{"compound": "trigonal AuInSeTe", "space_group": "P3m1", "system": "at 2 GPa", "method": "PBEsol+D3(BJ)", "calculated band gap [eV]": 0.00}
{"compound": "rhombohedral La₃Rh₂", "space_group": "R3̄", "method": "SCAN", "DOS within ~0.4 eV of EF [states/eV per atom]": 0.769}
{"compound": "ideal beta-cristobalite GeO₂", "method": "PET-MAD-S 1.6 (machine-learned potential)", "atomic volume [A^3/atom]": 20.6, "experiment": "GeO2 (P42/mnm): volume 9.22 Å³/atom (diffraction)"}
{"compound": "L11 PtAg", "space_group": "R3̄m", "method": "DFT-PBE", "ρ [g/cm3]": 15.34, "mean NN distance [Å]": 2.809, "cell parameter a [Å]": 2.809, "lattice parameter c [Å]": 14.40, "mean distance d_avg of the 12 nearest atoms from the Pt site [Å]": 2.853}
{"compound": "tetragonal Ba₂HfPbO₆", "space_group": "P4/mmm", "system": "+2% biaxial strain in the (001) plane", "method": "DFT-PBE", "cell parameter a [Å]": 4.357, "lattice parameter c [Å]": 8.435, "ρ [g/cm3]": 7.845, "mean NN distance [Å]": 2.306, "shortest Ba–neighbor distance in the first coordination shell [Å]": 3.018, "maximum first-shell Ba–neighbour separation r_max [Å]": 3.081}
{"compound": "InGa2AlP4", "space_group": "Pm", "method": "GW (G₀W₀@PBEsol)", "calculated minimum direct band gap [eV]": 1.937}
{"compound": "rhombohedral BiGaO₃", "space_group": "R3c", "method": "DFT-PBE", "remark": "doubtful: it includes the strain energy of another functional's geometry", "E − E(Pm3̄m) [meV per atom]": -163.1}
{"compound": "rhombohedral Mg₃TlNiO₆", "space_group": "R3̄c", "method": "PBE+U", "enthalpy of formation [eV per atom]": -1.83}
{"compound": "hexagonal TiNbAlC", "space_group": "P6̄m2", "system": "+0.8% biaxial strain in the (0001) plane", "method": "DFT (r2SCAN)", "strain perpendicular to the (0001) plane [%]": -0.521}
{"compound": "trigonal SnSi₅C₃Ge₃", "space_group": "P3m1", "method": "DFT-PBEsol", "atomic volume [A^3/atom]": 15.0}
{"compound": "cubic SrF₂", "space_group": "Fm3̄m", "system": "+1.5% biaxial strain in the (001) plane, other dimensions held", "method": "MACE-MPA-0 (machine-learned potential)", "E_strained − E_unstrained [meV per atom]": 3.571, "mean in-plane stress (negative in compression) [GPa]": 2.171}
{"compound": "hexagonal MoVS₄", "space_group": "P6̄m2", "system": "+2% biaxial strain in the (0001) plane", "method": "PBE+D3(BJ)", "atomic volume [A^3/atom]": 17.4}
{"compound": "rhombohedral MgZnSe₂", "space_group": "R3m", "system": "+3% uniaxial strain along [0001]", "method": "PET-OMAD-S+D3(BJ) (machine-learned potential)", "atomic volume [A^3/atom]": 23.7}
{"compound": "L12 NiAu₃", "space_group": "Pm3̄m", "system": "+3% uniaxial strain along [110]", "method": "RPBE", "remark": "doubtful", "DOS within ~0.2 eV of EF [states/eV per atom]": 0.606, "average electron speed at the Fermi level [10⁵ m/s]": 5.100}
{"compound": "trigonal BiScO₃", "space_group": "P3m1", "method": "DFT-PBE", "remark": "doubtful", "mh* (harmonic average over directions) [m0]": 0.469}
{"compound": "orthorhombic CaNi₂O₃", "space_group": "Immm", "method": "DFT (r2SCAN)", "largest atomic spin magnetic moment [μ_B]": 1.610}
{"compound": "rutile-type RuO₂", "system": "-1% biaxial strain in the (001) plane", "method": "PET-OMAD-S (machine-learned potential)", "E_strained − E_unstrained [meV per atom]": 2.700, "mean in-plane stress (negative in compression) [GPa]": -4.276}
{"compound": "Hg2STe", "space_group": "P-4m2", "method": "DFT-PBEsol", "remark": "without LO-TO splitting", "ω_max(Γ) [cm⁻¹]": 214}
{"compound": "GeSb₂Se₄", "system": "2D slab", "method": "r²SCAN+rVV10", "calculated band gap [eV]": 0.27}
{"compound": "rhombohedral CdHgSTe", "space_group": "R3m", "system": "+1.5% biaxial strain in the (0001) plane", "method": "DFT-PBE", "remark": "without LO-TO splitting", "ω_max(Γ) [cm⁻¹]": 240}
{"compound": "NiAs-type CrSe", "system": "+3.6% shear strain between [1-100] and [0001]", "method": "DFT-PBE", "remark": "not the ground state", "net magnetic moment μ [μB per atom]": 1.90}
{"compound": "monoclinic Sn₃GeSi₂N₈", "space_group": "Pm", "system": "-1% uniaxial strain along [001]", "method": "DFT-PBE", "remark": "doubtful", "mh* (harmonic average over directions) [m0]": 3.358}
{"compound": "AlSb", "space_group": "F-43m", "method": "SCAN", "CBM effective mass [m0]": 0.30, "experiment": "electron mass 0.39 m_e (zincblende, X minimum)"}
{"compound": "orthorhombic Ba₂CaAs₂", "space_group": "Cmc2₁", "system": "+2.4% biaxial strain in the (001) plane", "method": "PBE+D3", "mh* (harmonic average over directions) [m0]": 0.547}